DFT-PBEsol gives KTaO3 in Pm-3m (-0.5% biaxial strain in the (110) plane) a volume per atom of 12.6 A^3/atom. Experiment gives unstrained KTaO3 (Pm-3m) a volume of 12.69 Å³/atom (298 K, diffraction).